Calculated properties

r2SCAN meta-GGA run on La₂WN₄ (Aea2, #41), elements: metals finished: energy of the cheapest swap of two unlike atoms = 4.84 eV
r2SCAN meta-GGA run on PtGeTe(2 0 1) surface (P2₁3, #198) finished: surface energy = 0.96 J/m2
r2SCAN meta-GGA run on YOs₃Be₂Al₆(101̄1) surface (P6/mmm, #191) finished: work function = 3.46 eV
r2SCAN meta-GGA run on Hg2CdZnS4 (Pmm2) finished: net moment = 0.00 μB/atom
HSE06 hybrid DFT run on PbCoMnF₆ (P312, #149) (remark: the magnetic order is undecided) finished: net moment = 0.00 μB/atom
DFT (PBEsol) run on Ba₃Ga₃Ti₂NbO₁₄ (P321, #150) finished: shear modulus = 38 GPa, Young's modulus = 99 GPa
r2SCAN meta-GGA run on Sc₃CoGa₂ (P4/mmm, #123) finished: shear modulus = 57 GPa, Young's modulus = 142 GPa
r2SCAN meta-GGA run on rhombohedral KNbO3 (R3m) finished: energy of formation = -2.78 eV/atom; vs experiment: KNbO3 (orthorhombic perovskite, Amm2): formation enthalpy = -1336 kJ/mol (powder, 298 K, oxide melt solution calorimetry with thermochemical cycle)
r2SCAN meta-GGA run on Sc₂O₂Te (I4/mmm, #139) finished: bulk modulus = 98 GPa
r2SCAN+rVV10 run on LiBaPt (P4/nmm, #129) finished: density = 7.80 g/cm³, energy above competing phases = -7 meV/atom, cohesive energy = 3.92 eV/atom, states at Fermi level = 0.48 per eV per atom
r2SCAN meta-GGA run on Na₂CaSiO₄ (P2₁3, #198) finished: net moment = 0.00 μB/atom
DD-RSH-CAM with spin-orbit coupling run on CaTh₄(AsO₄)₆ (I4̄m2, #119) finished: calculated band gap = 7.33 eV
r2SCAN+rVV10 run on CsCuAl2Te4 (Ima2) finished: density = 4.29 g/cm³, energy above competing phases = 48 meV/atom, cohesive energy = 3.45 eV/atom
r2SCAN meta-GGA run on FeSiP₆(2 2 1̄) surface (C2/m, #12), NM calculation finished: surface energy = 1.15 J/m2
HSE06 hybrid DFT run on CsCdP (Cmcm) finished: calculated band gap = 1.20 eV
r2SCAN meta-GGA run on Ti₂RuSn (F4̄3m, #216) finished: bulk modulus = 163 GPa